Simulation summary

rhombohedral ordered Sc₀.₅Ga₀.₅N (R3̄m, No. 166), with the lattice vectors of ScInN₂ by DFT-PBEsol → calculated bandgap energy 1.4 eV
1T-TiTe2 (P-3m1) by SevenNet-0 (machine-learned potential) (remark: doubtful: it includes the strain energy of another functional's geometry) → E_form -0.7 eV per atom [expt.: formation enthalpy = -50.9 kcal/mol]
purple plague (AuAl2) (Fm-3m) by DFT-PBEsol → single-crystal elastic constant C44 53.13 GPa, isotropically averaged Drude plasma energy 7.665 eV, direction-averaged resistivity scaling figure of merit (ρ_0λ) 10.04 10⁻¹⁶ Ω m², Poisson's ratio (Voigt–Reuss–Hill average) 0.338, longitudinal sound velocity v_l (polycrystalline) 4.712 km/s, transverse elastic wave velocity in the polycrystal 2.332 km/s
cubic BaF₂, biaxial ε_∥ = -3%, (110) plane by DFT-PBE → low-frequency dielectric constant 8 [expt.: unstrained BaF2 (fluorite, Fm-3m): static permittivity = 7.33 (single crystal, at 1 MHz)]
trigonal ordered Ge₀.₅Sn₀.₅TiC (P3m1, No. 156) by MACE-MPA-0 (machine-learned potential) → mean atomic volume 17 Å^3/atom
rhombohedral GeSi₅C₅Sn (R3, No. 146), biaxial ε_∥ = +2%, (0001) plane by DFT-PBE → low-frequency dielectric constant 13
hexagonal WVS₂Te₂ (P6̄m2, No. 187) by DFT (LDA) → calculated bandgap energy 0.0 eV
Ga8P5As3 (Pm), +0.5% biaxial strain in the (100) plane by revPBE → strain energy per atom 0.509 meV per atom, average of the two in-plane principal stresses (tension taken as positive) 0.752 GPa
2H-CuInO₂ (P6₃/mmc, No. 194) by DFT-PBEsol (remark: without LO-TO splitting) → highest-frequency Γ mode without LO–TO splitting 710 1/cm [expt.: CuInO2 (3-layer polytype, R-3m): highest zone-centre phonon = 678 cm⁻¹ (powder, Raman)]
monoclinic ordered Cd₀.₅Hg₀.₅S₀.₈₇₅Se₀.₁₂₅ (Pm, No. 6), biaxial ε_∥ = +1%, (001) plane by DFT-PBEsol (remark: doubtful: the gap is so narrow that the bands may be crossed or inverted) → calculated E_g (direct) 0.027 eV
ZrNCl, two-dimensional (2D) nanosheet, biaxial strain ε_∥ = +1.2% by WC → electron affinity 4.7 eV
MgPbO3 (R3c) by DFT-PBE → E_form -1.6 eV per atom
tetragonal RuIrGe (P4/nmm, No. 129) by DFT-PBE (remark: doubtful: it includes the strain energy of another functional's geometry) → E_form 0.1 eV per atom
wurtzite AlN by RPBE → E_form -1.4 eV per atom [expt.: formation enthalpy = -318 kJ/mol (298.15 K)]
tetragonal RbLaSn₂O₆ (P4/mmm, No. 123), biaxial ε_∥ = +0.75%, (100) plane by DFT-PBEsol → mean atomic volume 14 Å^3/atom
monoclinic BaCdOSe (Pm, No. 6) by DFT-PBE → average electron effective mass 0.25 m₀
trigonal In₃AlGa₂As₆ (P31m, No. 157) by DFT-PBE (remark: without LO-TO splitting) → highest-frequency Γ mode without LO–TO splitting 319 1/cm
GeSi7 (P-43m) by DFT-PBE → lowest q = 0 optical phonon frequency ν_opt (minus sign if imaginary) 120.5 1/cm
α-Ta₂C, biaxial ε_∥ = -2%, (0001) plane by DFT-PBEsol → ε_⊥ (normal to the (0001) plane) 1.214 %
cubic NiMg (Pm3̄m, No. 221) by DFT-PBE (remark: doubtful) → ⟨v_F⟩ 4.060 10⁵ m/s
tetragonal Hf₄TiWSi₂O₁₆ (P4̄m2, No. 115) by DFT (LDA) (remark: doubtful) → N(E) within ~0.4 eV of E_F 0.250 states/eV per atom
orthorhombic Ti₂NbN₃ (Pmmm, No. 47) by PET-OMat-S (machine-learned potential) → mean atomic volume 10 Å^3/atom
LiAg2Sb (Fm-3m) by WC (remark: without LO-TO splitting) → highest-frequency Γ mode without LO–TO splitting 254 1/cm
orthorhombic-I HfO2 (Pbca) by SCAN (remark: doubtful: it includes the strain energy of another functional's geometry) → E_form -3.9 eV per atom [expt.: HfO2 (phase not stated): formation enthalpy = -266 kcal/mol, or -3.84 eV/atom (298 K)]